DFT results

AgCl₆CrCs₂ (P3̄m1, #164), +2% uniaxial strain along [11-20] / PET-OMat-S (machine-learned potential) / average volume per atom 32 Å³/atom
ThCr2Si2-type BaPd2As2 (I4/mmm), +3.6% biaxial strain in the (001) plane / PET-MAD-S 1.6 (machine-learned potential) / average volume per atom 22 Å³/atom
Ba₂NbO₆Ti (Fm3̄m, #225) / GGA-PBEsol / average volume per atom 13 Å³/atom
GaN₂Sb (P3m1, #156) / SCAN / average volume per atom 16 Å³/atom
tetragonal BaTiO3 (P4mm) / rigid-ion Morse (force field) (remark: doubtful) / average volume per atom 13 Å³/atom; vs experimental value: volume 12.81 Å³/atom (298 K, diffraction)
Ba₂O₉SrTi₃ (Amm2, #38) / MACE-MPA-0+D3(BJ) (machine-learned potential) / average volume per atom 13 Å³/atom
2H-AlCuO₂ / SevenNet-0 (machine-learned potential) / average volume per atom 10 Å³/atom; vs experimental value: volume 9.99 Å³/atom (diffraction)
Br₄PbSr (P4/nmm, #129) / PET-MAD-S 1.6+D3(BJ) (machine-learned potential) / average volume per atom 32 Å³/atom